DFT results

DFT (r2SCAN) predicts that C11b molybdenum digermanide has a volume of 15.0 Å³ per atom. In experiments on MoGe2 (Pnma), the volume is 15.65 Å³/atom (diffraction). r2SCAN+rVV10 gives CsRbCdSiSe<sub>4</sub> in I222, orthorhombic a lattice thermal conductivity in its best direction at 300 K by the Boltzmann equation in r2SCAN of 1.37 W/(m K). r2SCAN+rVV10 predicts that Na<sub>3</sub>Ca<sub>4</sub>(PO<sub>4</sub>)<sub>3</sub>(TeO<sub>3</sub>) in P6<sub>3</sub>, hexagonal has a density of 3.40 g/cm³, an energy above competing phases of 1 meV/atom and a cohesive energy of 5.40 eV/atom. hybrid DFT (HSE06) gives BaLaInSe<sub>4</sub> in P2<sub>1</sub>, monoclinic a theoretical band gap of 2.31 eV. r2SCAN+rVV10 predicts that LiLa<sub>3</sub>Y<sub>3</sub>Al<sub>3</sub>Te<sub>2</sub>Se<sub>12</sub>(0001) surface in P3, trigonal has a surface energy of 0.65 J/m². r2SCAN+rVV10 predicts that AgBS<sub>2</sub> in R3c, rhombohedral has a density of 4.17 g/cm³, an energy above competing phases of 14 meV/atom and a cohesive energy of 4.25 eV/atom. DFT (r2SCAN) gives CuAu-type copper thiogallate a density of 4.42 g/cm³, an energy above competing phases of 10 meV/atom and a cohesive energy of 3.86 eV/atom. When CuGaS2 (chalcopyrite, I-42d) is measured, the density is 4.35 g/cm³. hybrid DFT (HSE06) predicts that GaAl<sub>2</sub>N<sub>3</sub> in Cmc2<sub>1</sub>, orthorhombic (temperature: 300, grain: 20) has a lattice thermal conductivity along c at 300 K by the Boltzmann equation in HSE06 of 119.49 W/(m K). DFT (r2SCAN) gives Cu<sub>6</sub>WO<sub>12</sub> in R-3, rhombohedral a volume of 11.1 Å³ per atom. DFT (LDA) gives BaMgZnGa<sub>2</sub>N<sub>4</sub> in P2/m, monoclinic a volume of 12.7 Å³ per atom. DFT (r2SCAN) predicts that NiAs-type niobium(II) sulfide in P6<sub>3</sub>/mmc, hexagonal has an energy of formation of -1.07 eV per atom. DFT (r2SCAN) predicts that Sc<sub>8</sub>Hf<sub>3</sub>TaN<sub>12</sub> in C2/m, monoclinic has a volume of 11.3 Å³ per atom. hybrid DFT (HSE06) predicts that Al<sub>4</sub>Ge<sub>3</sub>O<sub>12</sub> in Pnma, orthorhombic has an energy of formation of -2.37 eV per atom. r2SCAN with independent particles and HSE06's gap, where absorption reaches 1 per μm predicts that Ca<sub>2</sub>Al<sub>3</sub>O<sub>6</sub> in I-43m, cubic (gap: HSE06, wavelength: 589, thickness: 500) (remark: by direct transitions alone, 0.21 eV above the indirect gap) has a photon energy at which absorption reaches 1 per μm of 2.00 eV. DFT (r2SCAN) gives CaAg<sub>4</sub>Sb<sub>2</sub> in R-3m, rhombohedral an energy of formation of -0.32 eV per atom. DFT (r2SCAN) gives Au<sub>3</sub>Cd<sub>2</sub>In in P2/c, monoclinic an energy of formation of -0.20 eV per atom.